Computed values

monoclinic Rb₂AgPdI₆ (P2₁/c) by r2SCAN+rVV10 => volume 36.1 Å³ per atom
tetragonal Cs₄CoO₂F₃ (P4/nmm) by r2SCAN => volume 22.6 Å³ per atom
monoclinic NaFePt₂O₆ (P2₁/m) by r2SCAN+U => volume 11.4 Å³ per atom
hexagonal Hf₂TiB₆ (P6/mmm) by r2SCAN => volume 9.4 Å³ per atom
orthorhombic TcMnIr₂ (Pmma) by PBEsol => volume 13.3 Å³ per atom
cubic Ru₂NbAl (Fm3̄m) by PBE => volume 14.8 Å³ per atom [expt.: volume 14.43 Å³/atom (diffraction)]
rhombohedral TlPb₂Te₄ (R3̄m), spin-paired calculation by r2SCAN+rVV10 => volume 34.5 Å³ per atom
orthorhombic ordered Ga₀.₅Al₀.₅As (Pna2₁) by r2SCAN => volume 22.8 Å³ per atom
trigonal Mg₂ZrBr₆ (P3̄m1) by r2SCAN+rVV10 => volume 25.9 Å³ per atom
orthorhombic Cs₄PtI₂ (Pbam) by PBE => volume 57.5 Å³ per atom
orthorhombic K₂BaMgBi₂ (Pmc2₁) by r2SCAN+rVV10 => volume 37.1 Å³ per atom
orthorhombic CaFe₆Ga₆ (Immm) by r2SCAN => volume 14.4 Å³ per atom
Ti2V2AlC3 (P3m1) by r2SCAN => volume 11.1 Å³ per atom
orthorhombic ReB (Cmcm) by PBE => volume 10.2 Å³ per atom
trigonal CeGaI (P3̄m1) by r2SCAN+rVV10 => volume 31.4 Å³ per atom
hexagonal ZrIrB (P6̄2m) by r2SCAN => volume 13.6 Å³ per atom
orthorhombic NbPt (Pnma) by r2SCAN => volume 17.4 Å³ per atom
tetragonal La₃Ni₂N₃ (I4/mmm) by PBE => volume 17.0 Å³ per atom
monoclinic ZnIn₂S₄ (zinc indium sulfide) (P2₁/m) by r2SCAN+rVV10 => volume 22.9 Å³ per atom [expt.: ZnIn2S4 (R3m): volume 22.90 Å³/atom (diffraction)]
hexagonal Gd₆CoTe₂ (P6̄2m) by r2SCAN => volume 27.5 Å³ per atom
monoclinic AgI₂Cl (Cm) by r2SCAN+rVV10 => volume 31.8 Å³ per atom
monoclinic CsPb₃O₆ (C2/m) by r2SCAN => volume 22.2 Å³ per atom
orthorhombic K₂CuNbSe₄ (Fddd) by r2SCANh => volume 29.5 Å³ per atom
monoclinic Ni₃Mn₂O₆ (C2) by r2SCAN+U => volume 10.1 Å³ per atom